Simulation summary

RuCo2 (Amm2) by MS2 (remark: doubtful: the cell isn't fully relaxed) → magnetic moment 1.16 μB per atom
Fe6CoPd (Amm2) by PBE → magnetic moment 2.21 μB per atom
Gd5CoTl3 (P6_3/mcm, #193) by PBE+U → magnetic moment 4.14 μB per atom
Fe2Co3Pt3 (R-3m, #166) by PBEsol → magnetic moment 1.51 μB per atom
BaPbCrNbO6 (F-43m, #216) by PBEsol → magnetic moment 0.30 μB per atom
Fe13Co3 (P4/mmm, #123), -3% (001) biaxial strain by PBE → magnetic moment 2.34 μB per atom
CoCrS2I2, isolated sheet, using the CoCrS2Br2 cell parameters by optB88-vdW → magnetic moment 0.49 μB per atom
HfCrNbN3 (I4mm, #107), using the HfTiNbN3 cell parameters by PBE → magnetic moment 0.37 μB per atom
Cu5CoSbO6 (Cc, #9) by PBE+U → magnetic moment 0.23 μB per atom
CaFeOS (Cmc21), -1.5% biaxial strain in the (001) plane by vdW-DF-cx → magnetic moment 0.00 μB per atom
MoReSe4 (P-6m2, #187) by LDA → magnetic moment 0.04 μB per atom
Ba3VF10 (Cmcm, #63) by r²SCAN → magnetic moment 0.07 μB per atom
CdVO3 (P4mm) by HSE06 → magnetic moment 0.20 μB per atom [measured: CdVO3 (Pnma): net moment 0.2 μB/atom (roughly, at 2 K, by SQUID magnetometry, on a polycrystal)]
L12 Ni3Fe by PW91 → magnetic moment 1.16 μB per atom [measured: saturation moment per atom 1.22 μB (single crystal, 300 K, atomically ordered, volume magnetization)]
MnFe3B4 (Pm, #6) by LDA → magnetic moment 0.64 μB per atom
LuFe2O4 (C2/m, #12), -1% (001) biaxial strain by PBE → magnetic moment 0.00 μB per atom [measured: unstrained LuFe2O4 (R-3m): net moment 0.414 μB/atom (a saturated moment, from the magnetisation)]